Crystal & Space group & System & experiment & Theory & Remark & Result \\
\hline
PbSiO$_{3}$ & #221 & - & PbSiO3 (P2/c): volume = 14.93 Å³/atom (diffraction) & hybrid DFT (HSE06) & - & volume 10 Å3/atom \\
Sc2GeSe & R-3m & neutral Se vacancy, 28-atom cell, from the pure elements & - & DFT (r2SCAN) & - & defect formation energy 4.7 eV \\
Hf2N2Se & Immm & (100) surface, 7.1 Å film & - & DFT-LDA & doubtful: it includes the strain energy of another functional's geometry & E$_{surf}$ 1.7 J m⁻² \\
HfZr$_{3}$V$_{4}$C$_{6}$N$_{2}$ & #6 & - & - & PET-OMAD-S (machine-learned potential) & - & transverse elastic wave velocity in the polycrystal 4.788 km s⁻¹; Debye temperature Θ$_{D}$ from the average sound velocity 723.3 K \\
PbCl$_{2}$ & - & (001) film, ca. 9 Å thick, outermost chlorine exchanged for bromine & - & DFT-LDA & - & computed lowest direct band-gap energy E$_{dir}$ 3.276 eV \\
Zr$_{3}$Se$_{4}$ & #12 & - & - & hybrid DFT (HSE06) & - & computed band-gap energy 0.0 eV \\
MoAl4 & I4/m & - & - & PBEsol+DMFT & - & largest lasting magnetic moment of any d shell in the paramagnetic regime 0.191 μB; largest unscreened (instantaneous) d-shell local moment 1.713 μB; mass enhancement m*/m 1.096 \\
HfNi$_{2}$Si$_{2}$ & #139 & calcium at the hafnium position (Ca$_{Hf}$), 1/5 substitution & - & DFT (r2SCAN) & - & density of states within about 0.4 eV of the Fermi energy 0.544 states/eV per atom \\
ZrSn$_{2}$Se$_{6}$ & - & antimony at the selenium position (Sb$_{Se}$) in a sheet, 1/24 substitution & - & hybrid DFT (HSE06) & - & substitutional energy 1.7 eV \\
PtCu3 & I4/mmm & (100) surface, 7.4 Å film & - & GAM & doubtful: it includes the strain energy of another functional's geometry & E$_{surf}$ 1.5 J m⁻² \\
SrZrPd$_{2}$ & #123 & (110) slab, thickness t = 7.2 Å & - & r2SCAN+SOC & - & computed band-gap energy 0.0 eV \\
ZrSn3SSe7 & P1 & neutral Sn interstitial, 24-atom cell, from the pure elements & - & DFT-LDA & doubtful: it includes the strain energy of another functional's geometry & defect formation energy -0.8 eV \\
Zn$_{2}$In$_{3}$ & #194 & - & - & DFT (PBEsol) & - & density of states within about 0.4 eV of the Fermi energy 0.370 states/eV per atom \\
Zr$_{2}$PdNiCu$_{2}$Ga$_{2}$ & #115 & - & - & DFT (r2SCAN) & - & density of states within about 0.4 eV of the Fermi energy 0.391 states/eV per atom \\
Mo$_{2}$GaC MAX phase & - & - & - & DFT-LDA & - & density of states within about 0.2 eV of the Fermi energy 0.567 states/eV per atom \\
Hf$_{5}$ZrCO$_{2}$ & #8 & - & - & DFT (PBEsol) & - & heat of formation -1.4 eV/atom \\
YPd$_{2}$Ge$_{2}$ & #139 & - & - & SCAN+rVV10 & - & computed band-gap energy 0.0 eV \\
TaNbIr$_{4}$ & #1 & - & - & DFT (r2SCAN) & - & volume 15 Å3/atom \\
Sr$_{5}$Ga$_{2}$Sn & #69 & neutral vacant strontium site (Va$_{Sr}$) (8-fold site), 32-atom simulation cell, with respect to the elemental phases & - & r2SCAN+SOC & doubtful: it includes the strain energy of another functional's geometry & defect formation energy 1.5 eV \\
Hf3Sn2S3Se7 & P3m1 & Cl substituting for S (site 2 of 3), 1 in 9 & - & r2SCAN+D3(BJ)-ATM & doubtful & net magnetic moment of the simulation cell (spin only) 0.473 μB; largest atomic spin magnetic moment 0.081 μB \\
SnGe$_{7}$Te$_{4}$ & #8 & - & - & rVV10 & - & aggregate compressional wave velocity V$_{P}$ 3.365 km s⁻¹; transverse elastic wave velocity in the polycrystal 1.827 km s⁻¹; Debye temperature Θ$_{D}$ from the average sound velocity 194.9 K \\
α′-Ag$_{3}$In & #221 & (111) slab, thickness t = 4.8 Å & - & optB86b-vdW & doubtful & work function 4.5 eV \\
Bi$_{2}$S$_{3}$ & #167 & (0001) slab, thickness t = 12.4 Å & - & hybrid DFT (HSE06) & - & conduction band minimum below the vacuum level 3.3 eV \\
Co$_{5}$NiCu$_{4}$ & #156 & iridium at the cobalt position (Ir$_{Co}$) (site 1 of 5), x_Ir = 20% & - & DFT (r2SCAN) & - & lattice parameter along the a axis 2.544 Å; average of the 12 shortest interatomic distances from the doping site 2.614 Å \\
CoCuAl$_{5}$ & #160 & - & - & MACE-MPA-0 (machine-learned potential) & without LO-TO splitting & highest phonon wavenumber at q = 0 (without LO–TO splitting) 292 1/cm \\
Ba$_{3}$Sr$_{2}$Pd & #71 & indium at the palladium position (In$_{Pd}$), x_In = 25% & - & DFT (r2SCAN) & - & density of states within about 0.4 eV of the Fermi energy 1.130 states/eV per atom \\
TiNbWAl & #99 & (110) slab, thickness t = 4.6 Å & - & DFT (r2SCAN) & - & work function 4.7 eV \\
RuAl$_{8}$ & #139 & - & - & PBEsol+DMFT & - & largest lasting magnetic moment of any d shell in the paramagnetic regime 0.044 μB; largest unscreened (instantaneous) d-shell local moment 1.409 μB; mass enhancement m*/m 1.027 \\
Hf$_{3}$ZrIr$_{4}$Sb$_{4}$ & #111 & - & - & hybrid DFT (HSE06) & - & density of states within about 0.4 eV of the Fermi energy 0.126 states/eV per atom; ΔE$_{mix}$ vs. P-42m HfIrSb and P-42m ZrIrSb 13.24 meV per atom \\
Rh$_{2}$ZnGe & #225 & (110) slab, thickness t = 8.4 Å & - & HSE12s & doubtful: it includes the strain energy of another functional's geometry & E$_{surf}$ 1.3 J m⁻² \\
CaY$_{2}$In$_{9}$ & #123 & neutral oxygen at an interstitial site (O$_{i}$), 24-atom supercell & - & rMS-RPBEl & - & density of states within about 0.4 eV of the Fermi energy 0.411 states/eV per atom \\
Na2GeSe3 & P21/c & - & - & PET-OMat-S (machine-learned potential) & - & heat of formation -0.8 eV/atom \\